Calculated properties

Formula; Space group; System; Theory; Remark; Result; experimental value
Co2 Ta1; Fd-3m; +0.75% biaxial strain in the (001) plane; HISS; -; net magnetic moment μ 0.83 Bohr magnetons per atom; -
B4 Fe2 V1; Immm; -; BEEF-vdW; doubtful: it includes the strain energy of another functional's geometry; ΔEf -0.52 eV per atom; -
Sn2Ge3Se2Te3; Imm2; -; PET-OMAD-S (machine-learned potential); -; V/N 26.4 Å³/atom; -
Cl1 Eu1 H1; P4/nmm; +0.5% uniaxial strain along [110]; DFT (PBEsol); doubtful: the gap is so narrow that the bands may be crossed or inverted; theoretical bandgap energy 0.09 eV; -
Fe3 Mn2 Ni3; R-3m; -; PET-OMat-S (machine-learned potential); -; V/N 10.6 Å³/atom; -
Mn1 S1; P6_3/mmc; -; DFT (PBEsol); -; V/N 13.4 Å³/atom; Mn1 S1 (F-43m): volume = 21.95 Å³/atom (diffraction)
Al3 Ga2 In1 N6; P3m1; -; DFT (PBEsol); -; "C33 366.3 GPa; C44 81.11 GPa; νH 0.274; empirically estimated Vickers hardness 14.72 GPa; aggregate compressional wave velocity VP 7.892 km/s; aggregate shear-wave velocity VS 4.407 km/s"; -
Ca1 Mn2 Nb1 O6; P1; -; DFT (PBEsol); -; compression modulus 130 GPa; -
HfTi2Al2N5; R-3m; -; DFT (PBEsol); -; V/N 9.4 Å³/atom; -
Al2 C2 Mo5 N1; R-3m; at 5 GPa; r2SCAN meta-GGA; -; V/N 12.4 Å³/atom; -
Au3 Sn1; Fm-3m; -; BEEF-vdW; -; V/N 20.6 Å³/atom; -
C2H6Hg2O6S2; C2/c; at 4.5 GPa; r2SCAN+D3(BJ); -; "maximum first-shell Hg–neighbour separation r_max 2.270 Å; volumetric strain -13.41 %"; -
Cd1 Se2 Zn1; Pmc2_1; -; HSE06 hybrid DFT; -; V/N 25.9 Å³/atom; -
Nb2GaC; R-3m; -; SevenNet-0 (machine-learned potential); -; compression modulus 158 GPa; -
MnFe2Pt2Co5; P4/mmm; -; MACE-MPA-0 (machine-learned potential); -; "C44 136.2 GPa; νH 0.329; aggregate compressional wave velocity VP 4.876 km/s; aggregate shear-wave velocity VS 2.461 km/s; Debye characteristic temperature from elastic data 355.2 K"; -
C4H4N6S5; P21/c; -; HSE06+D3; -; theoretical Eg (direct) 1.914 eV; -
Ru1 V4 W1; P4/mmm; -; SCAN; doubtful: it includes the strain energy of another functional's geometry; ΔEf -0.27 eV per atom; -
N1 Si1 Y3; Cmcm; -; r2SCAN meta-GGA; -; D(E) averaged from about 0.2 eV below to about 0.2 eV above EF 0.814 states/eV per atom; -
Hf3 S8 Ti1; -; 2D form, -1.5% biaxial strain in its plane; DFT (PBEsol); -; "energy relative to the unstrained structure 5.198 meV/atom; average in-plane stress (tensile positive) -1.581 N/m"; -
Cd1 Pb1 S2; P3m1; at 1 GPa; r2SCAN meta-GGA; -; "lattice parameter along the a axis 4.161 Å; c 7.811 Å; calculated density 5.441 g/cm3; mean nearest-neighbour (NN) spacing 2.600 Å; minimum first-shell distance around S 2.524 Å; maximum first-shell S–neighbour separation r_max 2.756 Å"; -
Ag1 Pd7; Fm-3m; -; r2SCAN meta-GGA; -; "D(E) averaged from about 0.2 eV below to about 0.2 eV above EF 1.559 states/eV per atom; G_VRH 43.79 GPa; Young's modulus E in the Hill approximation 121.1 GPa; C11 205.1 GPa; C12 155.9 GPa; C44 64.41 GPa"; -
MnTe; P42/mnm; -; r2SCAN meta-GGA; not the ground state; net magnetic moment μ 2.50 Bohr magnetons per atom; -
Ti2AlN; P63/mmc; +0.75% biaxial strain in the (11-20) plane; DFT (PBEsol); -; "D(E) averaged from about 0.2 eV below to about 0.2 eV above EF 0.469 states/eV per atom; energy relative to the unstrained structure 1.392 meV/atom; average in-plane stress (tensile positive) 2.680 GPa"; -
Ge4 H8 N2 S2; C2/c; -; HSE06 hybrid DFT; -; theoretical bandgap energy 3.53 eV; -